At the SCAN level, Cl$_2$CrF [Immm] shows a calculated electronic band gap of 2.1 eV.
At the HSE06+D3(BJ) level, Re$_2$S$_7$TeTi$_2$ [Pm] shows a calculated electronic band gap of 0.0 eV.
According to PBEsol+DMFT, Al$_2$CrIn [I4/mmm] has a calculated electronic band gap of 0.0 eV.
According to evGW0@PBEsol, C$_{18}$H$_{10}$Cl$_2$O$_2$S$_2$ [P$\bar{1}$] has a calculated electronic band gap of 3.1 eV. In experiments on it, the optical gap is 2.08 eV (295 K, optical spectroscopy).
At the HSE06+D3 level, Ga2Te2ClBr [Cm] shows a calculated electronic band gap of 2.1 eV.
At the HSE06+D3 level, beta-GaS [P6$_3$/mmc] (-0.75% uniaxial strain along [11-20]) shows a calculated electronic band gap of 2.6 eV. As measured, unstrained GaS (P63/mmc) has a band gap of 2.5 eV.
At the mBJ level, S$_3$Sn$_4$Te [Amm2] (-0.8% biaxial strain in the (100) plane) (remark: doubtful: so small a gap may close between the k-points) shows a calculated electronic band gap of 0.0 eV.
According to HSE06 hybrid DFT, BrCd$_2$Cl$_3$O$_4$Pb$_4$ [P1] (+0.75% biaxial strain in the (010) plane) has a calculated electronic band gap of 3.3 eV.
According to HSE06 hybrid DFT, La$_2$Nb$_2$O$_9$Si [C2/m] has a calculated electronic band gap of 0.9 eV.
At the r²SCAN-L level, MnMoP$_2$ [P6$_3$/mmc] shows a calculated electronic band gap of 0.0 eV.
At the HSEsol level, VSn2TaO8 [Immm] shows a calculated electronic band gap of 2.1 eV.
According to GLLB-SC, BaPb2Te2Se [Immm] has a calculated electronic band gap of 2.3 eV.
According to WC, B2 MnPd (+2.4% biaxial strain in the (001) plane) (remark: not the ground state) has a calculated electronic band gap of 0.0 eV. Experimentally, unstrained MnPd (P4/mmm) has a band gap of 0 eV (metallic, no gap).
According to revPBE0, Cd$_3$MgS$_{10}$Zn$_6$ [Pm] has a calculated electronic band gap of 3.5 eV.
According to HSE06 hybrid DFT, Al$_3$Ir$_3$Ni$_2$Ti$_2$ [P4mm] has a calculated electronic band gap of 0.0 eV.
At the sX-LDA level, AsGeHTl$_2$ [P2$_1$/m] shows a calculated electronic band gap of 0.0 eV.